DFT results

According to r2SCAN meta-GGA, Ni3MoO6 in R3, No. 146 has a stabilisation energy of spiral magnetic order with respect to the lowest-energy collinear order of 0.0 meV per magnetic atom, a spin rotation per unit length along the spiral propagation direction of 0 ° per nm, an angular deviation δθ from collinearity for the nearest twisted spin pair in the magnetic spiral of 0.00 deg and a share of the cost of twisting the spins removed by exchange frustration of 0.00 %.
According to r2SCAN+rVV10, PdIn2SiSe6 in P-3m1, No. 164 has a density of 5.67 g/cm³, a formation energy ΔE_cp relative to the most competing phases of 162 meV/atom, a cohesive energy of 3.48 eV/atom and a density of states at the Fermi energy of 0.31 per eV per atom.
According to r2SCAN meta-GGA, Zr2MoO6 in P21/c, No. 14 has a calculated bandgap energy of 0.0 eV.
According to r2SCAN meta-GGA, W3O5 in Cmcm, No. 63 (remark: the magnetic order is undecided) has a magnetic moment of 0.0 Bohr magnetons per atom.
Measurements on LiFeO2 (alloy, Fm-3m) find a formation enthalpy of -750.7 kJ/mol (solution calorimetry). At the r2SCAN+U level, LiFeO2 in P41212, No. 92 shows a formation enthalpy of -1.9 eV/atom.
At the r2SCAN meta-GGA level, Ti3C in Cm, No. 8 shows a calculated bandgap energy of 0.0 eV.
According to r2SCAN meta-GGA, Li4CaSeI4 in P3m1, No. 156 has a density of 3.47 g/cm³, a formation energy ΔE_cp relative to the most competing phases of 50 meV/atom and a cohesive energy of 3.12 eV/atom.
At the r2SCAN meta-GGA level, Ba3Zn3N4 in Pmmn, No. 59 shows a magnetic moment of 0.0 Bohr magnetons per atom.